InAlPAs [Pmm2], +1.5% biaxial strain in the (001) plane | PET-OMat-S (machine-learned potential) | E_strained − E_unstrained 3.156 meV atom⁻¹ | average in-plane stress (tensile positive) 1.354 GPa
Sr6N2BiAs [Fm-3m, no. 225], on the lattice of Sr6N2BiSb | r2SCAN | Poisson's ratio (Hill) 0.161 | aggregate compressional wave velocity VP 4.430 km s⁻¹ | aggregate shear-wave velocity VS 2.816 km s⁻¹ | θD from elastic constants 302.4 K
SnGeS2 [Pmn21], at 4 GPa | rVV10 | lowest zone-center optical phonon frequency (negative if imaginary) 47.98 cm⁻¹
ScN [Fm-3m], at 16 GPa | PBEsol | average volume per atom 10.4 Å³ per atom; vs lab value: ScN (Fm-3m) at ambient pressure: volume 11.39 Å³/atom (diffraction)
L12 Fe3Ga [Pm-3m], spins ferromagnetic | vdW-DF2 (remark: doubtful: it includes the strain energy of another functional's geometry) | formation enthalpy 0.08 eV atom⁻¹
AlGaSb2 [R3m, no. 160], at 3 GPa | PBEsol | lattice parameter a 4.272 angstrom | length of lattice vector c 20.92 angstrom | ρ_calc 5.127 g/cc | average nearest-neighbor distance 2.611 angstrom | ⟨dNN⟩ (Sb site, 4-fold coordination) 2.616 angstrom
Ta2AsP [Imm2, no. 44] | PET-MAD-S 1.6 (machine-learned potential) | average volume per atom 16.5 Å³ per atom
ScIn3N4 [Pm-3m], -4.5% biaxial strain in the (001) plane, other dimensions held | PBEsol | average nearest-neighbor distance 2.203 angstrom | distance from nitrogen to the closest atom in its first coordination shell 2.203 angstrom | distance from nitrogen to the furthest atom in its first coordination sphere 2.307 angstrom
Zr2Hf3N5 [C2/m, no. 12] | PBE | formation enthalpy -1.76 eV atom⁻¹
ZnCdMg2S4 [Pm, no. 6] | PBEsol | me* 0.19 mₑ
Al3SbAs2 [P3m1, no. 156], -4.5% biaxial strain in the (0001) plane, other dimensions held | GLLB-SC | me* 0.32 mₑ
IrRu3O8 [Cmmm, no. 65], +2% biaxial strain in the (010) plane, other dimensions held | r2SCAN (remark: doubtful) | distance from oxygen to the furthest atom in its first coordination sphere 2.028 angstrom